Computed values

With rVV10, we obtain for a sheet of HfZrS3Te (Cm) (2 layers) an energy of cleavage of 0.4 J/m^2. Calculations on orthorhombic dicobalt carbide (Co2C) (Pnnm) with GGA-PBEsol yield a DOS within ~0.2 eV of EF of 0.937 states/eV per atom. Calculations on CsCl-type rubidium iodide with PBEsol+D3 yield a ΔEf of -2.0 eV/atom. Measurements on RbI (NaCl type, Fm-3m) find a formation enthalpy of -330.5 kJ/mol, or -1.713 eV/atom (298 K). Calculations on the (110) surface of W2CoNi (Pmmm) (4.3 Å film) with GGA-PBEsol yield a work function Φ of 5.0 eV. With DFT-LDA, we obtain for In substituting for Sn in SnGe (F-43m) (1 in 16) (remark: doubtful: it includes the strain energy of another functional's geometry) a substitution energy E_sub of 0.2 eV. Calculations on the (110) face of chalcopyrite magnesium silicon arsenide (10.5 Å thick layer) with GGA-PBEsol yield a calculated min. direct gap of 0.899 eV. In experiments on bulk MgSiAs2 (I-42d), the optical gap is 1.83 eV (at an unstated temperature). Calculations on the (010) face of monoclinic In2AlAs3 (Cc) (6.4 Å thick layer) with MACE-MPA-0 (machine-learned potential) yield a surface energy σ of 0.5 J/m^2. With GGA-PBE, we obtain for the (100) surface of Zr2SiGe (Pmn21) (11.5 Å film) (remark: doubtful: it includes the strain energy of another functional's geometry) a surface energy σ of 1.6 J/m^2. Calculations on orthorhombic La4O2Se3S (Pmc21) with GGA-PBE (remark: doubtful: it includes the strain energy of another functional's geometry) yield an alloy formation enthalpy from the Pnma parent compounds La2OS2 and La2OSe2 of 3.726 meV per atom. With PBE+rVV10L, we obtain for phosphorus incorporated on the tellurium sublattice in zinc-blende cadmium telluride (F-43m) (sublattice concentration 1/16) (remark: doubtful: it includes the strain energy of another functional's geometry) a substitution energy E_sub of 1.4 eV. With PBE+D3(BJ), we obtain for a two-dimensional (2D) nanosheet of monoclinic NbWMo2S8 (Pm) (1-layer) a ΔEf of -0.9 eV/atom. With RPBE, we obtain for the (100) face of monoclinic GaAlO3 (17.3 Å thick layer) (remark: doubtful: it includes the strain energy of another functional's geometry) a surface energy σ of 0.6 J/m^2. With DFT-LDA, we obtain for a two-dimensional (2D) nanosheet of hexagonal titanium disulfide (TiS2) (P63/mmc) (1-layer) an ionization potential (IP) of 6.8 eV. With DFT-LDA, we obtain for monoclinic ZrSnSe4 (P2/m) a DOS within ~0.4 eV of EF of 0.269 states/eV per atom. Calculations on a thin (11-20)-oriented layer of GaAl2Sb3 (approx. thickness: 9 Å, orientation: {110} (parent cubic basis), substitution: P for outermost Sb) with GGA-PBEsol yield an average nearest-neighbor distance of 2.451 angstrom, a thickness between the outermost atoms of 6.265 angstrom and a substituent–host nearest-neighbor distance in the film of 2.345 angstrom. With r2SCAN+D3(BJ), we obtain for lithium incorporated on the zinc sublattice in orthorhombic ZnGeCSe (I212121) (25% Li doping) a M_tot per cell of 0.991 μ_B and a maximum local spin moment of 0.223 μ_B. Calculations on the (010) face of orthorhombic Mo3Al (Immm) (8.8 Å thick layer) with DFT-LDA yield a DOS within ~0.2 eV of EF of 0.864 states/eV per atom. With DFT-LDA, we obtain for chlorine incorporated on the carbon sublattice in trigonal Hf2TiCN2 (P3m1) (sublattice concentration 1/4) (remark: doubtful: it includes the strain energy of another functional's geometry) a substitution energy E_sub of 1.4 eV. With GGA-PBEsol, we obtain for monoclinic Ni3Te2 (P21/m) a DOS within ~0.2 eV of EF of 0.819 states/eV per atom. With DFT-LDA, we obtain for the (11-20) surface of In2AlP2As (P3m1) (4.1 Å film) a calculated E_gap of 1.7 eV. With PW91, we obtain for the (11-20) face of trigonal zinc silicon nitride (ZnSiN2) (P3m1) (7.6 Å thick layer) an electron affinity (EA) of 4.1 eV. With r²SCAN, we obtain for orthorhombic Zn3Ag5 (Amm2) a mean interatomic distance between silver and its 12 nearest neighbouring atoms of 2.835 angstrom. Calculations on a neutral interstitial nitrogen atom in cubic ZrCo2 (Fd-3m) (24 atoms per supercell) with GGA-PBEsol yield a displacement d_max of the most displaced host atom of 0.468 angstrom. With GGA-PBE, we obtain for Al6AsP5 (P31m) a bulk modulus of 80 GPa. Calculations on cubic NbCoPb (F-43m) with GGA-PBE (remark: doubtful: it includes the strain energy of another functional's geometry) yield a ΔEf of 0.2 eV/atom. Calculations on the (001) surface of rutile TiO2 (P42/mnm) (8.8 Å film) with GGA-PBE yield an electron affinity (EA) of 3.8 eV. When TiO2 (rutile, P42/mnm) is measured, the electron affinity is 4 eV (single crystal, derived from Au barrier height, assuming effective mass 9 m0, Au Schottky barrier). Calculations on α-thorium silicate with r2SCAN+SOC yield a calculated min. direct gap of 5.665 eV. Calculations on HfSiC2 (R3m) with PBE0@PBE yield a calculated largest Eg near the Fermi energy of 2.706 eV and a calculated energy gap between occupied and unoccupied states of 2.706 eV. With revPBE+D3(BJ), we obtain for the (110) face of cubic KNaGeF6 (F-43m) (5.9 Å thick layer) an electron affinity (EA) of 2.7 eV. With PBE+D3(BJ), we obtain for the (110) face of cubic aluminum nitride (AlN) (Fm-3m) (7.2 Å thick layer) a calculated E_gap of 0.7 eV. When bulk AlN (wurtzite, P63mc) is measured, the band gap is 6.0 eV (300 K). With WC, we obtain for tetragonal ordered CdSe0.5S0.5 (P-4m2) a calculated E_gap of 0.5 eV. Calculations on Ga substituting for Si (site 1 of 2) in HfZrSi2O8 (I-4) (1 in 4) with GGA-PBE yield an a of 4.820 angstrom, a cell length c of 10.59 angstrom, an average distance from the dopant site to its 4 nearest neighbors of 1.858 angstrom and a change in cell volume per atom of 2.799 %.